DFT results

crystal; space group; case; method; theoretical E_gap [eV]; experiment
BrO6PdRb; #149; same cell size and shape as CsPdO6Br; PBEsol; 1.41; -
CSi3; #115; +1.6% isotropic strain within the (001) plane; HSE06; 0.00; -
AsN3Sc4; #221; -; PBEsol; 0.00; -
K2MgSnS4; I-42m; on the lattice of K2MgGeS4; PBEsol; 2.59; -
AuGaO2; #166; external pressure of 20 GPa; HSE06; 1.24; -
HfTi4Mn; C2/m; -3.6% biaxial strain in the (001) plane; r2SCAN; 0.00; -
B4InTi3; #47; -; HSE06; 0.00; -
AlAsGaSb; #156; -; HSE06; 0.37; -
GaInO4Zn; #160; +2% [0001] uniaxial strain, lateral dimensions fixed; PBEsol0; 3.48; unstrained GaInO4Zn (R-3m): band gap 3.27 eV (powder, optical gap)
MgCuGa; P-62m; on the lattice of MgCuAl; r2SCAN+SOC; 0.00; -
AsCaHg; #2; -; HISS; 0.79; -
Lu4O9Sr3; #155; same cell size and shape as Ba3Lu4O9; HISS+SOC; 5.23; -
YCuSn; P4/nmm; -; r2SCAN+SOC; 0.00; -
AuCuGa2S4; #82; -; M06-2X; 4.70; -
PbRh2Sn3; #42; -; r2SCAN+SOC; 0.00; -
MgMoO4; #15; -; HSE06; 4.42; MgMoO4 (C2/m): optical gap 4.97 eV (the energy at which the edge's Urbach tails converge, from 100 to 500 K, by optical absorption, on a single crystal)
ordered Cd0.6Hg0.4Te; #119; -; HSE06; 0.80; -
IrLiTe2; #164; applied [11-20]–[1-100] shear of +4.5%; HSE06; 0.39; -
CaS2Sc; #194; same cell size and shape as CaYS2; MS2; 0.00; -
Al5Cu2Ru3; #10; -; PBEsol; 0.00; -
Co3Ag2Ni3; P3m1; -; PBEsol+DMFT; 0.00; -
As2Ga3P; #186; -; HSEsol; 1.52; -
HfZrAu2Al2; Amm2; -; HSEsol; 0.00; -
LaRhSi; #129; same cell size and shape as CaRhSi; PBEsol+U; 0.00; unstrained LaRhSi (cubic, P213): band gap 0 eV (a metal, no gap)